## Ca5BC4Cl3 (Cmcm)
r2SCAN+rVV10 results
net spin moment: 0.00 μB/atom

## tetragonal Cu3AlS4 (I-42m, tetragonal)
r2SCAN meta-GGA results
enthalpy of formation: -0.63 eV per atom

## rhombohedral Y2AsS(10-17) (R-3m, rhombohedral)
r2SCAN+rVV10 results
E_surf: 1.16 J/m^2

## orthorhombic Sc10Ga3Sb3 (Pmm2, orthorhombic)
r2SCAN meta-GGA results
enthalpy of formation: -0.81 eV per atom

## triclinic Lu8MnGe3O20 (P1, triclinic)
r2SCAN meta-GGA results
enthalpy of formation: -3.11 eV per atom

## orthorhombic germanium monosulfide
rev-vdW-DF2 results
atomic volume: 20.9 Å³/atom
expt.: volume = 20.48 Å³/atom (diffraction)

## cubic Cd3BeSe4 (P-43m, cubic), Cu(Cd) center
r2SCAN+rVV10, against HSE06's band edges results
acceptor ionization energy: 1.42 eV
depth of the deepest CTL from the closest band edge: 0.70 eV

## monoclinic Bi4MgO9(11-1) (P2/c, monoclinic)
r2SCAN meta-GGA results
E_surf: 0.49 J/m^2

## monoclinic Y2Mo4O15 (P2_1/c, monoclinic)
r2SCAN meta-GGA results
calculated band gap Eg: 3.76 eV
expt.: band gap = 3.5 eV (monoclinic, powder, UV-vis diffuse reflectance)

## monoclinic Ca16Bi31ScO64 (Cm, monoclinic)
r2SCAN+rVV10 results
net spin moment: 0.00 μB/atom

## Bi3GeS6 (R-3)
HSE06 hybrid DFT results
calculated band gap Eg: 0.49 eV

## NdScSi (I4/mmm)
r2SCAN meta-GGA results
atomic volume: 24.5 Å³/atom

## hexagonal Co5Ni (P-62m, hexagonal)
r2SCAN meta-GGA results
shear modulus: 88 GPa
elastic modulus: 235 GPa

## monoclinic SnI4 (tin tetraiodide) (P2_1/c, monoclinic)
DD-RSH-CAM with spin-orbit coupling results
calculated band gap Eg: 3.28 eV
expt.: SnI4 (Pa-3): optical gap = 2.6 eV (film, UV-vis absorption)

## Ni5B2 (C2/c), (11-3) surface, no spin
RPBE results
WF: 4.80 eV

## hexagonal divanadium nitride
r2SCAN meta-GGA results
net spin moment: 0.00 μB/atom